{"compound": "LaVMnP2", "space_group": "I-4m2, no. 119", "system": "lattice parameters set to SrVMnP2 values", "method": "HSE06", "remark": "doubtful", "computed band gap [eV]": 0.00}
{"compound": "MgPd5", "space_group": "R32, no. 155", "method": "r²SCAN", "density [g/cm³]": 10.16, "mean distance to the nearest neighbour [Å]": 2.768, "lattice constant a [Å]": 4.803, "lattice constant c [Å]": 13.66, "mean distance from the Mg site to its 12 nearest neighbours [Å]": 2.779}
{"compound": "CoGa2O6", "space_group": "Pnnm, no. 58", "system": "NM calculation", "method": "HSEsol", "computed band gap [eV]": 0.00}
{"compound": "PbNbNO2", "space_group": "P4/mmm", "system": "at 12 GPa", "method": "mBJ", "computed smallest direct gap [eV]": 0.303}
{"compound": "Cu3Fe2Co", "space_group": "Pm, no. 6", "system": "P = 2 GPa", "method": "MACE-MPA-0 (machine-learned potential)", "remark": "doubtful", "volume [Å³/atom]": 11.6}
{"compound": "CdAsP", "space_group": "C2", "method": "BEEF-vdW", "remark": "doubtful: it includes the strain energy of another functional's geometry", "formation energy [eV/atom]": 0.17}
{"compound": "SrCaTi4O8", "space_group": "Amm2", "method": "MACE-MPA-0 (machine-learned potential)", "formation energy [eV/atom]": -3.07}
{"compound": "Sc2TlSe", "space_group": "R3m, no. 160", "method": "MS1", "formation energy [eV/atom]": -0.99}
{"compound": "Ag2CeN2", "space_group": "P-3m1, no. 164", "method": "PET-OMat-S (machine-learned potential)", "lowest optical phonon at the zone centre (negative if imaginary) [cm⁻¹]": 73.24}
{"compound": "FeCo", "space_group": "R-3m", "system": "on the lattice of FePt", "method": "r²SCAN", "computed band gap [eV]": 0.00, "experiment": "unstrained FeCo (phase not stated): band gap = 0 eV (metallic, no gap)"}
{"compound": "PoBiBr", "space_group": "P3m1, no. 156", "method": "HSE06+D3", "volume [Å³/atom]": 35.9}
{"compound": "Cd3HgSe4", "space_group": "Amm2, no. 38", "method": "HSE06", "computed band gap [eV]": 0.99}
{"compound": "C10H6O6", "space_group": "C2/c", "method": "r2SCAN+D3(BJ)", "mean electron effective mass [m_e]": 3.37}
{"compound": "C22H14N2", "space_group": "P2_1/c, no. 14", "system": "P = 1.5 GPa", "method": "rVV10", "volume [Å³/atom]": 8.5, "experiment": "C22H14N2 (P21/c) at ambient pressure: volume = 9.59 Å³/atom (293 K, diffraction)"}
{"compound": "triple perovskite barium nickel niobate", "system": "uniaxial strain ∥ [11-20]: -0.75%", "method": "HSE06", "computed band gap [eV]": 4.24}
{"compound": "Pt2AgAuGa4", "space_group": "Pm, no. 6", "system": "+2% isotropic strain within the (010) plane", "method": "GGA-PBEsol", "density of states within about 0.2 eV of the Fermi level [states/eV per atom]": 0.240, "mean in-plane stress, positive in tension [GPa]": 1.980}
{"compound": "Cu3NbSe3Te", "space_group": "R3m, no. 160", "method": "vdW-DF", "mean electron effective mass [m_e]": 1.17}
{"compound": "Pd3In", "space_group": "Pm-3m, no. 221", "system": "uniaxial ε_[111] = +1.6%, ε_⊥ = 0", "method": "r²SCAN", "density of states within about 0.2 eV of the Fermi level [states/eV per atom]": 0.765, "mean Fermi velocity [10⁵ m/s]": 3.651, "energy relative to the unstrained cell [meV/atom]": 2.988, "uniaxial stress, positive in tension [GPa]": 3.728}
{"compound": "WCo3Si5", "space_group": "I-4m2, no. 119", "system": "+1.6% (001) biaxial strain, out-of-plane dimension fixed", "method": "HSE06", "computed band gap [eV]": 0.00}
{"compound": "MnPS3 (manganese phosphorus trisulfide)", "space_group": "C2/m, no. 12", "method": "rev-vdW-DF2", "computed smallest direct gap [eV]": 1.044, "experiment": "optical gap = 3.0 eV (monoclinic)"}
{"compound": "MgO", "space_group": "P3m1", "method": "r²SCAN", "volume [Å³/atom]": 11.8, "experiment": "MgO (Fm-3m): volume = 9.34 Å³/atom (diffraction)"}
{"compound": "UPt2Sn", "space_group": "P6_3/mmc, no. 194", "system": "+2.4% (0001) biaxial strain, out-of-plane dimension fixed", "method": "PBEsol+SOC", "remark": "doubtful", "net magnetic moment [μB/atom]": 0.20}
{"compound": "VTaCS2", "space_group": "P3m1, no. 156", "method": "HSE06+D3(BJ)", "bulk modulus [GPa]": 100}
{"compound": "Pd8Sn2Bi", "space_group": "C2/m", "system": "+0.8% uniaxial strain along [100]", "method": "r²SCAN", "lattice constant a [Å]": 14.92, "lattice constant b [Å]": 4.070, "lattice constant c [Å]": 6.479, "density [g/cm³]": 11.51, "mean distance to the nearest neighbour [Å]": 2.689, "shortest distance from Sn to its first shell of neighbours [Å]": 2.667}
{"compound": "C10H6Cl2N2S2", "space_group": "P-1, no. 2", "system": "P = 3 GPa", "method": "optB88-vdW", "hole mass (harmonic mean over directions) [m_e]": 4.240}
{"compound": "Ru3CuGa4", "space_group": "R-3m", "system": "at 4 GPa", "method": "r²SCAN", "lattice constant a [Å]": 4.212, "lattice constant c [Å]": 20.55, "density [g/cm³]": 10.19, "mean distance to the nearest neighbour [Å]": 2.536, "shortest distance from Ga to its first shell of neighbours [Å]": 2.510, "longest distance from Ga to its first shell of neighbours [Å]": 2.967}
{"compound": "MgCu2HfSe4", "space_group": "I-4", "method": "GGA-PBEsol", "volume [Å³/atom]": 23.3}
{"compound": "SnWO5", "space_group": "C2, no. 5", "system": "uniaxial strain ∥ [010]: +1%", "method": "r²SCAN", "mean electron effective mass [m_e]": 1.32}
{"compound": "C18Br6", "space_group": "Fdd2, no. 43", "method": "DD-RSH-CAM", "computed smallest direct gap [eV]": 2.567}
{"compound": "Ti6Ga2C", "space_group": "Fm-3m, no. 225", "method": "optPBE-vdW", "density of states within about 0.2 eV of the Fermi level [states/eV per atom]": 1.253, "spin polarisation near the Fermi level [%]": -26.10, "largest spin moment on one atom [μB]": 0.230}
{"compound": "In2S3 (indium(III) sulfide)", "space_group": "R-3m, no. 166", "method": "revM11", "computed smallest direct gap [eV]": 6.650, "median energy of the optical transitions [eV]": 11.15, "experiment": "In2S3 (β, I41/amd): smallest direct gap = 2.03 eV (300 K, optical)"}
{"compound": "3R-tungsten disulphide", "space_group": "R3m, no. 160", "system": "uniaxial strain ∥ [1-100]: +1.5%", "method": "GFN1-xTB (tight binding)", "remark": "doubtful: it relaxed to a cell whose proportions differ from the given one's by over 8%", "energy relative to the unstrained cell [meV/atom]": 2.265, "uniaxial stress, positive in tension [GPa]": 2.801}